Calculated properties

Compound	Space group	Functional	K [GPa]	Shear modulus G [GPa]	Elastic modulus (E) [GPa]	experiment
CsORb	P2₁/m	r2SCAN meta-GGA	22	7	18	-
AlBeIr₂	P4/mmm	r2SCAN meta-GGA	261	140	356	-
CsPbSb	Imm2	r2SCAN+rVV10	14	9	21	-
Na3La5Sb6	R3	r2SCAN+rVV10	44	21	55	-
Ca(OH)2·H2O	Pm	r2SCAN+D3	49	24	63	-
Ir₂P₂Th	P4/nmm	DFT (PBEsol)	223	82	219	-
Cl₄CrSr	I4/mcm	r2SCAN+U	37	14	38	-
α-FeNaO₂	R3̄m	r2SCAN+U	128	81	200	-
Br₃Cl₃Cs₄Rb₂	I4/mmm	r2SCAN+rVV10	20	11	28	-
CIY	C2/m	r2SCAN+rVV10	31	17	42	bulk modulus = 37 GPa (layered monoclinic C2/m, 300 K, neutron powder diffraction under pressure)
Mg₅(OH)₁₀·18H₂O	P1	r2SCAN+rVV10	36	19	47	-
Ag₂Al₃Lu₃Pt	P6̄2m	r2SCAN meta-GGA	99	45	117	-